crystal	space group	system	method	calculated E_g [eV]	measured
Cd1 S2 Zn1	P-4m2	-	DFT (PBE)	1.36	-
Be2 S4 Se1 Zn3	R3m	ε = +2.4% along [11-20], all other strain components zero	r2SCAN meta-GGA	3.29	-
InTaC2	P63mc	-	DFT (PBE)	0.78	-
Ag5 Pd1 Sn2	Pmm2	-	DFT (PBE)	0.00	-
tetragonal CaTiO3 perovskite	-	biaxial ε_∥ = +1%, (001) plane	DFT (PBE)	2.24	unstrained CaTiO3 (Pnma): band gap = 3.5 eV (powder)
Co3 Nb2 Ru3	P-4m2	uniaxial strain ε = +0.5% along [100]	RPBE	0.00	-
Fe1 Nb1 Sb1	F-43m	-	r2SCAN meta-GGA	0.75	band gap = 0.41 eV (room-temperature FTIR reflectance)
Cd3 S4 Zn1	P3m1	biaxial ε_∥ = +1.2%, (0001) plane	DFT (PBE)	1.39	-